We ran DFT-PBEsol on ZrVC2 in P4/mmm and found that its volume is 11 Å^3/atom.
When CoCu5Sn6 in R-3, No. 148 (biaxial ε∥ = +1.5%, (0001) plane) is calculated with SevenNet-l3i5 (machine-learned potential), the volume is 19 Å^3/atom.
We ran r2SCAN+rVV10 on PdNiSi2 in Pmn21 and found that its volume is 13 Å^3/atom.
We ran DFT-PBEsol on ZrSe2 in P42/nmc, No. 137 and found that its volume is 23 Å^3/atom.
When PtCu in P4/mmm, No. 123 (under 9 GPa) is calculated with MEAM (force field), the volume is 13 Å^3/atom.
We ran SevenNet-0 (machine-learned potential) on Cd3Zn3Se2Te4 in P3m1, No. 156 (+1% [1-100] uniaxial strain) and found that its volume is 31 Å^3/atom.
When vacancy-ordered double perovskite Cs2SnCl6 in Fm-3m, No. 225 (biaxial ε∥ = -1%, (001) plane) is calculated with DFT-PBE, the volume is 34 Å^3/atom. Experiment gives unstrained Cs2SnCl6 (Fm-3m) a volume of 30.97 Å³/atom (diffraction).
When YRe2SiC in Cmcm, No. 63 (under 4 GPa) is calculated with MACE-MPA-0 (machine-learned potential), the volume is 15 Å^3/atom.
We ran DFT-PBE on Pb3Cd3Sb2WO14 in P321, No. 150 and found that its volume is 18 Å^3/atom.
We ran vdW-DF-C09 on Al2TeSe in P63mc and found that its volume is 28 Å^3/atom.
We ran DFT-PBEsol on CuSbOSe in R3m, No. 160 and found that its volume is 18 Å^3/atom.
We ran MACE-MPA-0 (machine-learned potential) on SnN in Fm-3m and found that its volume is 15 Å^3/atom.